Within DFT-HSE06, rhombohedral Zn3In2Te6 (space group No. 146) is found to have a volume of 32 Å³ per atom.
Experiment gives NaInS2 (R-3m) a volume of 20.76 Å³/atom (diffraction). Within DFT-r2SCAN, rhombohedral NaInS2 (space group No. 166) is found to have a volume of 21 Å³ per atom.